r²SCAN+rVV10 run on YDS (P2/c) finished: mean atomic volume = 12.4 A^3/atom; vs measured: Y2Si2O7 (C2/m): volume = 12.92 Å³/atom (280 K, diffraction)
HSE run on Ga5In3O9N2 (P3m1) finished: E_form = -1.52 eV/atom
r²SCAN+rVV10 run on Sn2OHCl2F3 (P1) finished: modulus of rigidity = 16 GPa, modulus of elasticity in tension = 39 GPa
vdW-DF-cx run on CsSi3BP4 (P2_1/m) finished: magnetization M = 0.00 Bohr magnetons per atom
r²SCAN run on Zn5Rh4V (Cmmm) finished: magnetization M = 0.00 Bohr magnetons per atom
r²SCAN run on Ga2Ge2O7 (P2/m) finished: bulk modulus B = 203 GPa
HSE run on HfMgRb2S4 (P2/c) finished: calculated bandgap energy = 3.03 eV
r²SCAN run on NaRh2B2 (Fddd) finished: E_form = -0.35 eV/atom